{"compound": "AgPtB", "space_group": "P-3m1", "system": "4 + 4 superlattice", "method": "HSE06", "D(E) averaged from about 0.4 eV below to about 0.4 eV above EF [states/eV per atom]": 0.331}
{"compound": "CrFeNi8", "space_group": "P4/n", "system": "2 + 2 superlattice", "method": "SevenNet-l3i5 (machine-learned potential)", "cell volume per atom [Å³ per atom]": 10.9}
{"compound": "AlScAg2O4", "space_group": "P2/m, no. 10", "system": "3 + 3 superlattice", "method": "HSE06", "calculated electronic band gap [eV]": 3.03}
{"compound": "Cd2Pb2S3Se", "space_group": "R3m, no. 160", "method": "MS1", "remark": "doubtful: it includes the strain energy of another functional's geometry", "E_f [eV/atom]": -0.47}
{"compound": "PtMnSe4", "space_group": "C2/m, no. 12", "method": "r²SCAN+rVV10", "cell volume per atom [Å³ per atom]": 21.2}
{"compound": "δ′-NbN", "method": "r²SCAN", "E_f [eV/atom]": -1.31, "measured": "NbN (phase not stated): formation enthalpy -59 kcal/mol (298 K)"}
{"compound": "Zn4CuCa2Ge3", "space_group": "P-4m2, no. 115", "method": "r²SCAN", "D(E) averaged from about 0.4 eV below to about 0.4 eV above EF [states/eV per atom]": 0.245}
{"compound": "Zr2Sc2Co3Ga", "space_group": "P4mm", "system": "2 + 2 superlattice", "method": "PBEsol+SOC", "calculated electronic band gap [eV]": 0.00}
{"compound": "L12 Ir3V", "method": "GGA-PBEsol", "cell volume per atom [Å³ per atom]": 13.7, "measured": "volume 13.83 Å³/atom (diffraction)"}
{"compound": "Pt3Rh3Mg4In2", "space_group": "Pmma", "system": "2 + 2 superlattice", "method": "PET-OMat-S (machine-learned potential)", "Voigt–Reuss–Hill shear modulus [GPa]": 53.09, "polycrystalline Young's modulus (Hill) [GPa]": 139.5, "polycrystalline Poisson's ratio ν (Hill average)": 0.314, "longitudinal sound speed in the polycrystalline material [km s⁻¹]": 4.335, "S-wave velocity of the polycrystalline material [km s⁻¹]": 2.256, "Debye temperature from elastic wave velocities [K]": 297.1}
{"compound": "Ni5Cu5Mn2", "space_group": "Pmc2_1, no. 26", "system": "2 + 2 superlattice", "method": "HSE06", "D(E) averaged from about 0.4 eV below to about 0.4 eV above EF [states/eV per atom]": 0.258, "spin polarization near the Fermi level [%]": -6.99, "largest local magnetic moment (spin contribution) [Bohr magnetons]": 4.079}
{"compound": "Mo2ZnMnO8", "space_group": "P-1, no. 2", "system": "2 + 2 superlattice", "method": "HSE06", "largest local magnetic moment (spin contribution) [Bohr magnetons]": 4.495}
{"compound": "CaSrO2", "space_group": "R-3m, no. 166", "system": "1 + 1 superlattice", "method": "AM05", "Debye temperature from elastic wave velocities [K]": 524.7}
{"compound": "Sn2ZnCdTe4", "space_group": "P3m1", "system": "2 + 2 superlattice", "method": "optPBE-vdW", "E_f [eV/atom]": -0.24}
{"compound": "BiBaN3", "space_group": "Pm-3m, no. 221", "method": "HISS", "D(E) averaged from about 0.4 eV below to about 0.4 eV above EF [states/eV per atom]": 0.772}
{"compound": "ZnFe4Ta", "space_group": "F-43m, no. 216", "method": "GGA-PBEsol", "unit-cell parameter a [Å]": 6.617, "density [g/cm^3]": 10.77, "average nearest-neighbour interatomic distance [Å]": 2.467, "average distance between Fe and its 6 nearest neighbours [Å]": 2.339}